DFT results

## orthorhombic Ba₅B₃O₉F (Pnma, #62), on the r2SCAN structure
G0W0 and the Bethe-Salpeter equation, for the lowest exciton, which may be dark or indirect results
computed Eg^opt: 5.76 eV
experiment: optical gap 5.3 eV (orthorhombic, Sr5(BO3)3F type, single crystal, 300 K, optical absorption)

## orthorhombic PdI₂O₆ (Pbca, #61), on the r2SCAN+rVV10 structure
G0W0 and the Bethe-Salpeter equation, for the lowest exciton, which may be dark or indirect results
remark: estimated for the indirect exciton, with the direct one at 1.76 eV
computed Eg^opt: 1.64 eV

## Y2Mo4O15 (P21/c), on the r2SCAN structure
G0W0 and the Bethe-Salpeter equation, for the lowest exciton, which may be dark or indirect results
computed Eg^opt: 3.94 eV
experiment: band gap 3.5 eV (monoclinic, powder, UV-vis diffuse reflectance)

## monoclinic YCd₄O₁₀B₃ (Cm, #8), on the r2SCAN structure
G0W0 and the Bethe-Salpeter equation, for the lowest exciton, which may be dark or indirect results
remark: estimated for the indirect exciton, with the direct one at 4.08 eV
computed Eg^opt: 3.93 eV

## gurimite (V₂Ba₃O₈), on the r2SCAN structure
r2SCAN with independent particles and HSE06's gap, where absorption reaches 1 per μm results
remark: by direct transitions alone, 0.17 eV above the indirect gap
computed Eg^opt: 5.55 eV
experiment: band gap 3.8 eV (powder, diffuse reflectance)

## orthorhombic Sn₃CdCs₂Se₈ (P2₁2₁2₁, #19), on the r2SCAN+rVV10 structure
r2SCAN+rVV10 with independent particles and HSE06's gap, where absorption reaches 1 per μm results
computed Eg^opt: 2.10 eV
experiment: band gap 2.16 eV (orthorhombic)

## Ruddlesden–Popper Sr3Ti2O7 (I4/mmm), on the r2SCAN structure
r2SCAN with independent particles and HSE06's gap, where absorption reaches 1 per μm results
remark: by direct transitions alone, 0.36 eV above the indirect gap
computed Eg^opt: 3.80 eV
experiment: band gap 3.44 eV (powder, 295 K, diffuse reflectance)

## MgIn2S4 (Imma), on the r2SCAN structure
r2SCAN with independent particles and HSE06's gap, where absorption reaches 1 per μm results
computed Eg^opt: 2.17 eV

## α-PbCsCl₃, on the r2SCAN+rVV10 structure
r2SCAN+rVV10 with independent particles and HSE06's gap, where absorption reaches 1 per μm results
computed Eg^opt: 2.68 eV

## tetragonal AuCsI₃ perovskite, on the r2SCAN+rVV10 structure
G0W0 and the Wannier-Mott model, for the lowest exciton, which may be dark or indirect results
remark: with the binding by the Wannier–Mott model
computed Eg^opt: 0.88 eV
experiment: band gap 1.31 eV (mixed-valence double perovskite, direct)

## tetragonal CuGd₂O₄ (I4/mmm, #139), on the r2SCAN+U structure
r2SCAN+U with independent particles and r2SCAN+U's gap, where absorption reaches 1 per μm results
remark: by direct transitions alone, 0.89 eV above the indirect gap
computed Eg^opt: 1.84 eV
experiment: optical gap 1.36 eV

## rock-salt KI, on the r2SCAN+rVV10 structure
G0W0 and the Bethe-Salpeter equation, for the lowest exciton, which may be dark or indirect results
computed Eg^opt: 5.93 eV
experiment: optical gap 5.8 eV (lowest absorption peak)

## alpha-BiB3O6 (C2), on the r2SCAN structure
r2SCAN with independent particles and HSE06's gap, where absorption reaches 1 per μm results
remark: by direct transitions alone, 0.57 eV above the indirect gap
computed Eg^opt: 5.85 eV
experiment: band gap 4.55 eV (single crystal)

## paraelectric SbSI, on the r2SCAN+rVV10 structure
r2SCAN with spin-orbit coupling, by independent particles and with the shift to HSE06's gap, where absorption reaches 1 per μm results
remark: by direct transitions alone, 0.17 eV above the indirect gap
computed Eg^opt: 2.20 eV
experiment: optical gap 1.95 eV (paraelectric, 300 K, optical absorption edge)

## Na₂SO₄-V, on the r2SCAN structure
r2SCAN with independent particles and HSE06's gap, where absorption reaches 1 per μm results
computed Eg^opt: 8.43 eV

## antifluorite Mg₂Ge, on the r2SCAN structure
r2SCAN with independent particles and HSE06's gap, where absorption reaches 1 per μm results
remark: by direct transitions alone, 1.33 eV above the indirect gap
computed Eg^opt: 1.84 eV
experiment: band gap 0.55 eV (cubic)

## elpasolite BiAgCs₂Br₆, on the r2SCAN+rVV10 structure
G0W0 and the Bethe-Salpeter equation, for the lowest exciton, which may be dark or indirect results
remark: estimated for the indirect exciton, with the direct one at 3.43 eV
computed Eg^opt: 2.24 eV
experiment: band gap 2.19 eV (double perovskite, earlier high-pressure experiment)

## monoclinic CdNa₂Ge₂Se₆ (Cc, #9), on the r2SCAN+rVV10 structure
r2SCAN+rVV10 with independent particles and HSE06's gap, where absorption reaches 1 per μm results
computed Eg^opt: 2.59 eV

## BeTe (F-43m), on the r2SCAN structure
r2SCAN with spin-orbit coupling, by independent particles and with the shift to HSE06's gap, where absorption reaches 1 per μm results
remark: by direct transitions alone, 1.76 eV above the indirect gap
computed Eg^opt: 4.16 eV
experiment: band gap 2.8 eV

## triclinic Ta₂Tl₄S₁₁ (P-1, #2), on the r2SCAN+rVV10 structure
r2SCAN+rVV10 with independent particles and HSE06's gap, where absorption reaches 1 per μm results
remark: by direct transitions alone, 0.07 eV above the indirect gap
computed Eg^opt: 2.21 eV

## rock-salt KCl (Fm-3m, #225), on the r2SCAN+rVV10 structure
r2SCAN+rVV10 with independent particles and G0W0's gap, where absorption reaches 1 per μm results
computed Eg^opt: 8.60 eV
experiment: band gap 8.4 eV (direct)

## BaLa2In2Se7 (Pbam), on the r2SCAN+rVV10 structure
G0W0 and the Wannier-Mott model, for the lowest exciton, which may be dark or indirect results
remark: with the binding by the Wannier–Mott model
computed Eg^opt: 1.85 eV

## wurtzite AlN (P6₃mc, #186), on the r2SCAN structure
r2SCAN with independent particles and r2SCAN's gap, where absorption reaches 1 per μm results
computed Eg^opt: 4.97 eV
experiment: band gap 6.0 eV (hexagonal)

## monoclinic Rb₄GeP₄S₁₂ (C2/c, #15), on the r2SCAN+rVV10 structure
r2SCAN+rVV10 with independent particles and HSE06's gap, where absorption reaches 1 per μm results
computed Eg^opt: 3.32 eV
experiment: Rb4GeP4S12 (monoclinic): band gap 3.0 eV

## monoclinic SnGeS₃ (P2₁/c, #14), on the r2SCAN+rVV10 structure
r2SCAN+rVV10 with independent particles and HSE06's gap, where absorption reaches 1 per μm results
remark: by direct transitions alone, 0.28 eV above the indirect gap
computed Eg^opt: 2.45 eV
experiment: band gap 2.23 eV

## orthorhombic Nb₃KO₈ (Cmcm, #63), on the r2SCAN structure
r2SCAN with independent particles and HSE06's gap, where absorption reaches 1 per μm results
remark: by direct transitions alone, 0.29 eV above the indirect gap
computed Eg^opt: 4.41 eV
experiment: optical gap 3.7 eV (at an unstated temperature, on a powder)

## SnP2S6 (R3), on the r2SCAN+rVV10 structure
G0W0 and the Bethe-Salpeter equation, for the lowest exciton, which may be dark or indirect results
remark: estimated for the indirect exciton, with the direct one at 2.38 eV
computed Eg^opt: 2.15 eV
experiment: band gap 2.3 eV (layered rhombohedral R3, single crystal, UV-Vis-NIR transmission)

## orthorhombic Ag₂NbS₈P₂ (Pnma, #62), on the r2SCAN structure
r2SCAN with independent particles and HSE06's gap, where absorption reaches 1 per μm results
remark: by direct transitions alone, 0.14 eV above the indirect gap
computed Eg^opt: 2.79 eV

## ZB InP, on the r2SCAN+rVV10 structure
r2SCAN+rVV10 with independent particles and HSE06's gap, where absorption reaches 1 per μm results
computed Eg^opt: 1.46 eV
experiment: band gap 1.35 eV (sphalerite, at Γ)

## gamma-Ge₃N₄ (Fd-3m, #227), on the r2SCAN structure
r2SCAN with independent particles and HSE06's gap, where absorption reaches 1 per μm results
remark: by direct transitions alone, 0.51 eV above the indirect gap
computed Eg^opt: 3.95 eV

## monoclinic SmK₃As₂S₈ (C2/c, #15), on the r2SCAN+rVV10 structure
G0W0 and the Bethe-Salpeter equation, for the lowest exciton, which may be dark or indirect results
remark: estimated for the indirect exciton, with the direct one at 3.01 eV; 4f levels left out
computed Eg^opt: 2.86 eV
experiment: band gap 2.2 eV (UV/vis/NIR spectroscopy)

## cubic pyrochlore AgSbO₃, on the r2SCAN structure
r2SCAN with independent particles and HSE06's gap, where absorption reaches 1 per μm results
computed Eg^opt: 2.99 eV
experiment: band gap 2.3 eV (powder, spectroscopic ellipsometry)